formula  symmetry  system  theory  remark  electron affinity (EA) [eV]  experimental value
wolframite-type zinc tungstate(001) surface  -  10.0 Å thick film  PBE  -  4.45  -
MgZnO2  R-3m  (10-10) surface, 3.5 Å film  r2SCAN  -  3.63  -
cuprite dicopper oxide(111) surface  -  7.4 Å thick film  PBEsol  -  4.29  Cu2O (cuprite, Pn-3m): electron affinity = 3.2 eV
KYS2(11-20) surface  R-3m, rhombohedral  6.1 Å thick film  HSE06@PBE  -  1.91  -
W2MoS4Se2  Cm, monoclinic  ultrathin sheet, 1L nanosheet  rVV10  doubtful  4.14  -
gamma-InSe  R3m  sheet, 1 layer  LDA  -  4.46  InSe (layered, R3m): electron affinity = 4.45 eV (few layers)
tungsten disulphide  -  ultrathin sheet  HSEsol  -  3.82  -
Pb2SnSe2Te(010) surface  Imm2, orthorhombic  9.3 Å thick film  HSE06@PBE  -  3.64  -
ordered Cs0.5Rb0.5O(100) surface  Imm2, orthorhombic  8.4 Å thick film  HSE06@PBE  -  0.82  -
PtPBr  P3m1  sheet, 3 layers  optB88-vdW  doubtful  4.77  -
HfZrO4  P21/c  (001) surface, 5.4 Å film  HSE06@PBE  -  2.68  -
Sb2SeTe2  R3m, rhombohedral  ultrathin sheet, 3L  PBE+D3  doubtful  4.05  -
ferroelectric orthorhombic zirconium oxide(100) surface  -  13.1 Å thick film  PBE  doubtful: the cells may differ in a second way, such as a distortion that only some of them made, so their differences needn't come from the stated change  3.62  ZrO2 (phase not stated): electron affinity = 2.4 eV
Ga3PAs2(010) surface  Imm2, orthorhombic  5.9 Å thick film  LDA  -  4.99  -
HfSnSe2S2  -  sheet  RPBE  -  6.07  -
ordered AlP0.75As0.25(010) surface  Cm, monoclinic  9.8 Å thick film  PW91  -  4.48  -
GaAlNAs(11-20) surface  P3m1, trigonal  7.1 Å thick film  LDA+SOC  -  4.70  -
alpha-PtO2  P-3m1  sheet, 1 layer  r²SCAN+D3(BJ)  -  5.30  -
ordered SnS0.5Se0.5(100) surface  Pmn21, orthorhombic  6.2 Å thick film  LDA  -  4.49  -
cubic cadmium(II) fluoride(111) surface  -  19.0 Å thick film  PBE  -  5.31  CdF2 (fluorite, Fm-3m): electron affinity = 4 eV (single crystal, photoemission yield)
pyrochroite H2MnO2  P-3m1  sheet, 3 layers  rev-vdW-DF2  not the ground state  2.00  -
LaYV2O8  I-4m2  (100) surface, 3.6 Å film  PBEsol  -  3.55  -
AlB2N3(100) surface  Imm2, orthorhombic  8.2 Å thick film  LDA  -  3.61  -
ordered Na2S0.5Se0.5(101) surface  P4/mmm, tetragonal  11.5 Å thick film  AM05  -  1.30  -
trigonal iron thiogallate  -  ultrathin sheet, 2L  r2SCAN  -  3.92  -
Na2PtC2(11-20) surface  P-3m1, trigonal  4.5 Å thick film  SCAN  -  2.01  -
ordered Al0.75Ga0.25P(010) surface  Cm, monoclinic  3.9 Å thick film  PBE0@PBE  -  3.16  -
Mg3Zn2CdTe6  P31m  (10-10) surface, 6.7 Å film  r2SCAN  -  3.15  -
hafnium orthosilicate(110) surface  I41/amd, tetragonal  9.4 Å thick film  HSE06@PBE  -  2.97  -
wurtzite CdSe  P63mc  (11-20) surface, 8.6 Å film  HSE06  -  3.91  CdSe (wurtzite, P63mc): electron affinity = 4.95 eV (300 K)
ordered Cd0.5Zn0.5S(11-20) surface  P3m1, trigonal  7.9 Å thick film  PBEsol  -  3.98  -
LiCuO(110) surface  I4/mmm, tetragonal  6.0 Å thick film  PBE  -  2.30  -